BaSn2 (P-3m1): theory against experiment

Lattice constant c: expt.: 5.546 Å (EuGe2-type hexagonal (hP3), earlier experiment) | calculated: DFT-PBEsol 5.42 Å; DFT-r2SCAN 5.62 Å
Volume: expt.: 34.65 Å³/atom (293 K, diffraction) | calculated: HSEsol 34.4 Å³/atom; r²SCAN+rVV10 35.23 Å³/atom; rev-vdW-DF2 35.34 Å³/atom; SevenNet-0 (machine-learned potential) 36.78 Å³/atom; DFT (LDA) 33.19 Å³/atom; DFT-PBEsol 34.36 Å³/atom; DFT-HSE06 35.69 Å³/atom; HSE12s 35.76 Å³/atom; DFT-PBE 36.42 Å³/atom; HSE06+D3 33.56 Å³/atom; DFT-r2SCAN 35.94 Å³/atom; PET-OMat-S (machine-learned potential) 36.68 Å³/atom; GAM 39.46 Å³/atom
Lattice constant a: expt.: 4.652 Å (EuGe2-type hexagonal (hP3), earlier experiment); 4.655 Å (EuGe2-type hexagonal (hP3), powder X-ray diffraction) | calculated: DFT-r2SCAN 4.706 Å; DFT-PBEsol 4.681 Å